When barium bismuth iodide (Ba4BiI5) (Immm) (+1.12% shear strain between [010] and [001]) is calculated with HSE06, the computed smallest direct gap is 1.879 eV. We ran LDA on C5H4Cl2OS2 (C2/c) (on the lattice of C5H4Br2OS2) and found that its computed smallest direct gap is 3.091 eV. We ran PBEsol on cesium rubidium vanadium nitride (CsRbV2N4) (F-43m) (-1.2% biaxial strain in the (001) plane) and found that its computed smallest direct gap is 0.553 eV. When barium magnesium arsenide (Ba2MgAs2) (Ibam) is calculated with HSE06, the computed smallest direct gap is 1.309 eV. When Cs3MoO3H3 (R3) (on the lattice of Cs3MoO3F3) is calculated with HSEsol, the computed smallest direct gap is 3.919 eV. We ran PBEsol on SrYCuS2Se (Cmcm) and found that its computed smallest direct gap is 1.234 eV. We ran HSE06+D3 on C4H6N6O3 (C2/c) (at 2 GPa) and found that its computed smallest direct gap is 3.514 eV. When BaSrPb2Zn2N4 (Amm2) is calculated with PBEsol, the computed smallest direct gap is 0.359 eV. When perovskite CdTiO3 (Pnma) is calculated with DD-r2SCANH, the computed smallest direct gap is 3.966 eV. Measurements on CdTiO3 (Pnma) find a band gap of 2.8 eV (powder, diffuse reflectance). We ran B1WC on CaSi4O4 (I4_1/amd) and found that its computed smallest direct gap is 1.786 eV. When Te2PtS6 (C2/m) (+0.75% uniaxial strain along [010]) is calculated with r2SCAN+rVV10, the computed smallest direct gap is 0.981 eV. When B7N3P3As (Imm2) (at 12 GPa) is calculated with PBE0, the computed smallest direct gap is 1.751 eV. We ran LDA on Mg2GeO4 (I-42d) (+3% biaxial strain in the (001) plane, other dimensions held) and found that its computed smallest direct gap is 2.952 eV. In experiments on Mg2GeO4 (spinel, Fd-3m), the optical gap is 5.1 eV (film, spectroscopic ellipsometry). When Mg3Al3Si2TaO14 (P321) is calculated with WC, the computed smallest direct gap is 4.569 eV. When GeSe2 (C2/c) is calculated with HSE06, the computed smallest direct gap is 1.000 eV. Measurements on GeSe2 (P21/c) find a band gap of 2.5 eV (crystalline). When GaBP2 (P3m1) (-1.6% biaxial strain in the (11-20) plane) is calculated with M08-HX, the computed smallest direct gap is 3.446 eV.